Simulation summary

SrPd2GaP in I4mm, No. 107 by DFT (PBEsol) -> atomic volume 18.3 A^3/atom
La3ZnIn2 in P4/mmm, No. 123 by DFT-LDA -> atomic volume 27.0 A^3/atom
NaBaAs in F-43m, No. 216 by r2SCAN meta-GGA -> atomic volume 35.0 A^3/atom
GaAl5P5Sb in P3m1, No. 156 by DFT (PBEsol) -> atomic volume 21.7 A^3/atom
SrCuF4 in I4/mcm, No. 140 by r2SCAN meta-GGA -> atomic volume 14.1 A^3/atom [lab value: volume 14.16 Å³/atom (diffraction)]
Rb2K2SeS in Pmn21, No. 31, ε_biax = +1% in the (010) plane by DFT (PBEsol) -> atomic volume 33.7 A^3/atom
BeCu2SnSeS3 in P1, No. 1, under an applied pressure of 20 GPa by r2SCAN meta-GGA -> atomic volume 16.1 A^3/atom
ordered Mg0.75Zn0.25O in R-3m, No. 166 by PBEsol+D3(BJ)+U -> atomic volume 8.9 A^3/atom
Ti2VMoN2 in Imm2, No. 44 by optPBE-vdW -> atomic volume 12.1 A^3/atom
La2PtZnN in P4/mmm, No. 123 by optB86b-vdW -> atomic volume 20.5 A^3/atom
ScPt2Zn3 in P6/mmm, No. 191 by PET-MAD-S 1.6 (machine-learned potential) -> atomic volume 16.2 A^3/atom
PtIrGe2 in Pmc21, No. 26 by vdW-DF2 -> atomic volume 18.5 A^3/atom
C6Br4O6Ru2 in C2/m by r2SCAN+rVV10 -> atomic volume 18.9 A^3/atom
aluminum telluride (Al2Te3) in I41md, No. 109 by PET-OMat-S (machine-learned potential) -> atomic volume 36.9 A^3/atom
AcRhH6 in R-3m, No. 166 by DFT (PBEsol) -> atomic volume 9.6 A^3/atom
ZrMnCoGe in F-43m, No. 216 by r2SCAN meta-GGA -> atomic volume 13.5 A^3/atom